Simulation summary

1. In2SeS (P-3m1), sheet, 3 layers: PBE+D3(BJ) nearest-neighbor distance averaged over all atoms 2.596 angstrom, thickness t measured between outermost atomic centres 21.71 angstrom, average spacing between adjacent layers 8.220 angstrom
2. Ge2SiN4 (#11): DFT (PBEsol) minimum interatomic distance 1.731 angstrom
3. (010) TaTiSi4 surface (#38), 5.3 Å thick: AM05 density of states within about 0.2 eV of the Fermi energy 0.622 states/eV per atom
4. cubic BAs (F-43m), (110) surface, 15.3 Å film: DFT (PBE) IP 5.09 eV
5. Sn2Ge2Te3Se, sheet: DFT (PBE) (remark: doubtful) conduction band minimum below the vacuum level 3.58 eV
6. BaZnBO3F (P-6), neutral F vacancy, 28-atom cell: DFT (PBE) calculated largest spacing between adjacent energy levels near the Fermi level 1.879 eV, calculated HOMO-LUMO gap 0.385 eV [lab value: undoped BaZnBO3F (P-6): optical gap = 5.56 eV (UV cut-off)]
7. (100) chalcostibite copper antimony disulfide surface, 9.2 Å thick: r2SCAN+D3(BJ) IP 4.65 eV [lab value: CuSbS2 (Pnma): ionisation energy = 4.98 eV (thermally treated, after in vacuo surface cleaning, residual Na and oxide, XPS)]
8. AlSc2As3 (#71): DFT (PBEsol) density of states within about 0.2 eV of the Fermi energy 0.184 states/eV per atom
9. (11-20) Ga4C3 surface (#166), 5.1 Å thick: DFT (PBEsol) surface energy γ 1.58 J/m2
10. (100) NbSiAs surface (#129), 8.8 Å thick: DFT-LDA (remark: doubtful: it includes the strain energy of another functional's geometry) surface energy γ 2.18 J/m2
11. ordered Sn0.25Si0.75 (#115), Bi-for-Sn substitution, Bi doping level: 10%: r2SCAN meta-GGA unit-cell parameter a 4.044 angstrom, cell length c 5.737 angstrom, mean distance between the dopant and its 4 nearest neighbours 2.668 angstrom, volume change per atom 0.281 %
12. ordered Sn0.5Ge0.5 (#156), neutral vacant Sn site (next to 4 Ge), cell size N_atoms = 32: DFT (PBE) density of states within about 0.4 eV of the Fermi energy 0.285 states/eV per atom
13. L10 NiFe (P4/mmm), (110) surface, 7.0 Å film: DFT (PBEsol) nearest-neighbor distance averaged over all atoms 2.431 angstrom, geometric slab thickness excluding atomic radii 5.205 angstrom, minimum interatomic distance 2.423 angstrom
14. Ag4CuMg3 (#21): DFT (PBEsol) ΔH_f -0.15 eV atom⁻¹
15. Y2ScInN4 (R3m): DFT (PBEsol) unit-cell parameter a 3.352 angstrom, cell length c 32.23 angstrom
16. ordered WS0.25Se1.75 (#156), neutral vacant Se site (site 2 of 7), cell size N_atoms = 36: PBE0@PBE calculated HOMO-LUMO gap 1.419 eV
17. magnesite (MgCO3) (R-3c): DFT (PBE) calculated largest spacing between adjacent energy levels near the Fermi level 4.971 eV, calculated HOMO-LUMO gap 4.971 eV
18. chalcopyrite silver aluminum sulfide: WC (remark: doubtful: it includes the strain energy of another functional's geometry) ΔH_f -0.78 eV atom⁻¹
19. HfZrSe2Te2, sheet: HSE06 hybrid DFT (remark: doubtful: it includes the strain energy of another functional's geometry) ΔE_mix vs. isostructural 2D HfSeTe and 2D ZrSeTe -0.342 meV per atom
20. ordered In0.5Ga0.5S (#31), neutral vacant In site, cell size N_atoms = 32: DFT (PBEsol) average outward displacement of the defect's nearest neighbors 0.225 angstrom, maximum atomic displacement in the host lattice 0.560 angstrom
21. (010) ordered PtGe0.5Si0.5 surface (#11), 7.3 Å thick: DFT (PBEsol) vacuum work function 4.83 eV
22. (110) AgLi3 surface (#225), 11.3 Å thick: PBE+D4 (remark: doubtful) density of states within about 0.2 eV of the Fermi energy 0.431 states/eV per atom
23. AlScYN3 (#10): MACE-MPA-0 (machine-learned potential) θ_D^el 695.4 K
24. (100) PdBa2O3 surface (#71), 7.7 Å thick: r2SCAN meta-GGA IP 1.82 eV
25. V2Al5 (P4/mbm), (100) surface, 13.4 Å film: revPBE vacuum work function 3.76 eV
26. In3NPAs (#156), neutral vacant In site (next to 1 As and 3 P), 36-atom simulation cell, with respect to the elemental phases: DFT (PBE) (remark: doubtful) defect formation energy 2.91 eV
27. TaScS6 (#6), sheet, 1-layer-thick film: SevenNet-l3i5+D3(BJ) (machine-learned potential) cleaving energy 0.45 J/m2
28. BiSbSe3 (Pnma), (100) surface, 5.8 Å film: r2SCAN meta-GGA IP 5.61 eV
29. Pd (palladium) (#225), (001) face, 9.7 Å thick: DFT (PBE) surface energy γ 1.52 J/m2 [lab value: Pd (fcc, Fm-3m): mean surface energy = 2.1 J/m²]
30. (010) MoPt2-type Pt2V surface (#71), 3.8 Å thick: DFT (PBE) nearest-neighbor distance averaged over all atoms 2.573 angstrom, geometric slab thickness excluding atomic radii 2.445 angstrom, minimum interatomic distance 2.573 angstrom
31. (11-20) NiAs-type nickel bismuthide surface, 6.2 Å thick: DFT (PBEsol) density of states within about 0.4 eV of the Fermi energy 0.784 states/eV per atom
32. TaMoS2Se2 (P3m1), neutral S vacancy (next to 3 Ta), under -1.5% of biaxial strain in the (0001) plane, 24-atom cell: optB88-vdW (remark: doubtful) density of states within about 0.4 eV of the Fermi energy 0.328 states/eV per atom